Cr2Mn3Al in P4/mmm, +3% biaxial strain in the (001) plane, other dimensions held / LDA / electronic density of states near the Fermi level (within about 0.2 eV): 0.781 states/eV per atom / E(ε) − E(0): 36.95 meV atom⁻¹ / mean in-plane stress σ∥ (positive = tensile): 17.26 GPa
GaAlNAs in R3m, rhombohedral / HSE06 / electronic density of states near the Fermi level (within about 0.2 eV): 0.084 states/eV per atom
Hf2Zr2CN3 in P4/mmm, tetragonal / r2SCAN / electronic density of states near the Fermi level (within about 0.2 eV): 0.269 states/eV per atom
VTa in P4/nmm, tetragonal / LDA / electronic density of states near the Fermi level (within about 0.2 eV): 1.479 states/eV per atom / mean magnitude of the group velocity on the Fermi surface: 4.086 10⁵ m/s
FeCo2PdN in P4/mmm, tetragonal / PBEsol / electronic density of states near the Fermi level (within about 0.2 eV): 0.913 states/eV per atom / spin polarization ratio near the Fermi energy: -60.94 % / maximum site-projected spin moment: 2.508 μ_B
MgLaNiSi2 in I-4m2, tetragonal, using the MgLaPdSi2 cell parameters / r2SCAN / electronic density of states near the Fermi level (within about 0.2 eV): 0.303 states/eV per atom / ħω_p,c: 3.168 eV / direction-averaged ρλ: 21.96 10⁻¹⁶ Ω m² / product of resistivity and electron mean free path in the ab plane: 20.91 10⁻¹⁶ Ω m² / ρ × λ parallel to the c axis: 24.41 10⁻¹⁶ Ω m²
In4BSb5 in Imm2, orthorhombic / rMS-RPBEl / electronic density of states near the Fermi level (within about 0.2 eV): 0.046 states/eV per atom
Hf2V3Co in R-3m, rhombohedral / PBEsol / electronic density of states near the Fermi level (within about 0.2 eV): 0.818 states/eV per atom / G_Hill: 62.86 GPa / Young's modulus (Voigt–Reuss–Hill average): 168.7 GPa / C11: 248.9 GPa / C12: 123.9 GPa / C13: 150.7 GPa
ScPdAg in Cmcm, +4.5% shear strain between [010] and [100] / HSE12s / electronic density of states near the Fermi level (within about 0.2 eV): 0.355 states/eV per atom / E(ε) − E(0): 5.952 meV atom⁻¹ / τ: 2.457 GPa
SrZn2AlGe in I4mm, tetragonal / PBEsol / electronic density of states near the Fermi level (within about 0.2 eV): 0.232 states/eV per atom / G_Hill: 44.02 GPa / Young's modulus (Voigt–Reuss–Hill average): 106.7 GPa / C11: 112.6 GPa / C12: 26.70 GPa / C13: 38.71 GPa
V2CGe in P63/mmc, +3.38% shear strain between [1-100] and [11-20] / PBEsol / electronic density of states near the Fermi level (within about 0.2 eV): 0.646 states/eV per atom / E(ε) − E(0): 4.076 meV atom⁻¹ / τ: 3.277 GPa
CaCuRuGe2 in I-4m2, tetragonal / r2SCAN / electronic density of states near the Fermi level (within about 0.2 eV): 0.548 states/eV per atom / directionally averaged bare plasma frequency: 4.006 eV / ωp (basal plane): 4.283 eV / ħω_p,c: 3.385 eV / direction-averaged ρλ: 14.17 10⁻¹⁶ Ω m² / product of resistivity and electron mean free path in the ab plane: 12.02 10⁻¹⁶ Ω m²
HfSiC2 in Pmn2_1, orthorhombic / r2SCAN / electronic density of states near the Fermi level (within about 0.2 eV): 0.142 states/eV per atom
ScPdNiIn in F-43m, cubic / PBEsol / electronic density of states near the Fermi level (within about 0.2 eV): 0.553 states/eV per atom / mean magnitude of the group velocity on the Fermi surface: 5.549 10⁵ m/s / G_Hill: 46.43 GPa / Young's modulus (Voigt–Reuss–Hill average): 125.0 GPa / C11: 168.5 GPa / C12: 118.6 GPa
beta-magnesium silver antimonide, under biaxial strain of +2.25% in the (100) plane, other dimensions fixed / r2SCAN / electronic density of states near the Fermi level (within about 0.2 eV): 0.118 states/eV per atom / E(ε) − E(0): 9.760 meV atom⁻¹ / mean in-plane stress σ∥ (positive = tensile): 2.921 GPa
TiIr7 in Fm-3m, cubic, biaxially strained by +1% in the (001) plane / PBEsol / electronic density of states near the Fermi level (within about 0.2 eV): 0.629 states/eV per atom / E(ε) − E(0): 5.436 meV atom⁻¹ / mean in-plane stress σ∥ (positive = tensile): 6.027 GPa
YZrIr2Al in I-4m2, tetragonal / LDA / electronic density of states near the Fermi level (within about 0.2 eV): 0.716 states/eV per atom
Mg3ZnN in Pm-3m, cubic / r2SCAN / electronic density of states near the Fermi level (within about 0.2 eV): 0.301 states/eV per atom / directionally averaged bare plasma frequency: 4.648 eV / direction-averaged ρλ: 16.55 10⁻¹⁶ Ω m²
L10 AuCu / r2SCAN / electronic density of states near the Fermi level (within about 0.2 eV): 0.278 states/eV per atom / mean magnitude of the group velocity on the Fermi surface: 9.905 10⁵ m/s
D022-Mn3Ga in I4/mmm, -2% uniaxial strain along [001] / r2SCAN / electronic density of states near the Fermi level (within about 0.2 eV): 0.524 states/eV per atom / mean magnitude of the group velocity on the Fermi surface: 3.251 10⁵ m/s / spin polarization ratio near the Fermi energy: -67.28 % / maximum site-projected spin moment: 3.741 μ_B / E(ε) − E(0): 1.983 meV atom⁻¹ / uniaxial normal stress (compression negative): -2.364 GPa; vs expt.: unstrained Mn3Ga (I4/mmm): ordered moment 3 μB (powder, for Mn, neutron diffraction)
Ti6In2O in P-3m1, trigonal / r2SCAN / electronic density of states near the Fermi level (within about 0.2 eV): 0.923 states/eV per atom
NbSTe in P3m1 / r2SCAN / electronic density of states near the Fermi level (within about 0.2 eV): 0.773 states/eV per atom
Ga3AlN2As2 in Pmm2, orthorhombic / LDA / electronic density of states near the Fermi level (within about 0.2 eV): 0.131 states/eV per atom
TiPtS2Se2 in P-3m1, at 6 GPa / LDA+SOC / electronic density of states near the Fermi level (within about 0.2 eV): 0.256 states/eV per atom